Calculated properties

Crystal & Space group & experiment & Method & Result \\
\hline
La$_2$TiPd$_3$Sb$_4$ & P-4m2 & - & r²SCAN & μ$_{0M}$ 0.087 T; degree of spin polarisation at the Fermi energy 29 % \\
Sc$_7$In$_3$ & Immm & - & r²SCAN & μ$_{0M}$ 0.19 T; degree of spin polarisation at the Fermi energy 69 % \\
MnNi$_7$Bi$_2$As$_2$ & I4/mmm & - & r²SCAN & μ$_{0M}$ 0.26 T; degree of spin polarisation at the Fermi energy 14 % \\
C$_{22}$H$_{24}$N$_2$NiO$_8$ & P-1 & - & r²SCAN+rVV10 & μ$_{0M}$ 0.048 T \\
Cs2CeAcS4 & P2/m & - & r²SCAN+rVV10 & μ$_{0M}$ 0.044 T \\
Ba$_2$RhPt$_4$Sb$_3$ & P-4m2 & - & r²SCAN & μ$_{0M}$ 0.067 T; degree of spin polarisation at the Fermi energy -6 % \\
Ca2V(HPO4)2(PO4)·H2O & C2/c & - & r²SCAN+U & μ$_{0M}$ 0.096 T \\
double perovskite Ba$_2$LaIrO$_6$ & R-3 & - & r²SCAN & μ$_{0M}$ 0.15 T; degree of spin polarisation at the Fermi energy -100 % \\
Zr$_2$MnRu & Fm-3m & - & r²SCAN & μ$_{0M}$ 0.37 T; degree of spin polarisation at the Fermi energy -38 % \\
Ba2MnGaSe5 & Cmc21 & - & r²SCAN+rVV10 & μ$_{0M}$ 0.19 T; degree of spin polarisation at the Fermi energy 100 % \\
Eu$_3$(BO$_3$)$_2$ & C2/c & - & r²SCAN & μ$_{0M}$ 1.65 T \\
CsKPuCl$_6$ & P-31c & - & r²SCAN+rVV10 & μ$_{0M}$ 0.14 T \\
Ca$_5$Ga$_2$As & I4/mcm & - & r²SCAN & μ$_{0M}$ 0.043 T; degree of spin polarisation at the Fermi energy 28 % \\
FeNiRhPd & Pmmm & - & r²SCAN & μ$_{0M}$ 1.21 T; degree of spin polarisation at the Fermi energy -26 % \\
FeF$_2$ (ferrous fluoride) & C2/m & FeF2 (amorphous): saturation moment per atom 1.3 μB (film, approximate; saturated at high field, below 21 K, magnetization) & r²SCAN+U & μ$_{0M}$ 0.41 T \\
K7CaGd2B15O30 & R32 & - & r²SCAN & μ$_{0M}$ 0.21 T \\
VMoF$_6$ & R-3 & - & r²SCAN+U & μ$_{0M}$ 0.55 T \\
FePd$_{15}$Sn$_4$ & P4/mmm & - & r²SCAN & μ$_{0M}$ 0.18 T; degree of spin polarisation at the Fermi energy -19 % \\
Th2Ni7 & R-3m & - & r²SCAN & μ$_{0M}$ 0.061 T; degree of spin polarisation at the Fermi energy -42 % \\
L21 Co$_2$VGa & - & saturation moment per atom 0.5 μB (2 K, vibrating sample magnetometry) & r²SCAN & μ$_{0M}$ 0.50 T; degree of spin polarisation at the Fermi energy 100 % \\
Ni$_8$RhPt$_2$ & C2/m & - & r²SCAN & μ$_{0M}$ 0.73 T; degree of spin polarisation at the Fermi energy -74 % \\
hexagonal pentavanadium trisilicide & - & - & r²SCAN & μ$_{0M}$ 0.21 T; degree of spin polarisation at the Fermi energy -3 % \\
kukharenkoite-(Ce) (Ba$_2$Ce(CO$_3$)$_3$F) & - & - & r²SCAN+U & μ$_{0M}$ 0.054 T \\
CsFePO4·6H2O & Imm2 & - & r²SCAN+U & μ$_{0M}$ 0.18 T \\
V$_5$Cr$_5$P$_6$ & Amm2 & - & r²SCAN & μ$_{0M}$ 0.59 T; degree of spin polarisation at the Fermi energy 11 % \\
Cs$_2$CaPuBr$_6$ & Fm-3m & - & r²SCAN+U & μ$_{0M}$ 0.18 T \\
Sc$_5$Pd$_2$Pt & I4/mcm & - & r²SCAN & μ$_{0M}$ 0.033 T; degree of spin polarisation at the Fermi energy -3 % \\
KIn$_2$PuBr$_6$ & R3 & - & r²SCAN+rVV10 & μ$_{0M}$ 0.16 T \\
MnTa$_4$S$_8$ & P6$_3$/mmc & - & r²SCAN & μ$_{0M}$ 0.19 T; degree of spin polarisation at the Fermi energy 17 % \\
Zr3MnIr2 & Cmmm & - & r²SCAN & μ$_{0M}$ 0.27 T; degree of spin polarisation at the Fermi energy -5 % \\
FePd$_3$Cu & Cmcm & - & r²SCAN & μ$_{0M}$ 0.71 T; degree of spin polarisation at the Fermi energy -40 % \\
PuNi$_4$ & C2/m & - & r²SCAN & μ$_{0M}$ 0.63 T; degree of spin polarisation at the Fermi energy 67 % \\